Computed values

At the PBEsol level, zinc-site indium (site 3 of 3) in Cd3Zn3S4Te2 (P3m1) (1 in 12) shows a calculated largest Eg near the Fermi energy of 0.261 eV and a calculated HOMO-LUMO gap of 0.000 eV. At the HSE06 level, carbon-site germanium in TlBC4N4 (C2/c) (1 in 16) shows a calculated largest Eg near the Fermi energy of 3.817 eV and a calculated HOMO-LUMO gap of 3.817 eV. At the TASK level, La3NbO7 (C2221) shows a calculated largest Eg near the Fermi energy of 3.918 eV and a calculated HOMO-LUMO gap of 3.918 eV. When La3NbO7 (phase not stated) is measured, the band gap is 3.9 eV (powder). At the DD-RSH-CAM level, a neutral Sn-on-Br antisite (2-fold site) in SnBr2 (P63/m) (36-atom cell) (remark: doubtful) shows a calculated largest Eg near the Fermi energy of 1.428 eV. Experimentally, undoped SnBr2 (Pnma) has a band gap of 3.4 eV (powder, 300 K, diffuse reflectance).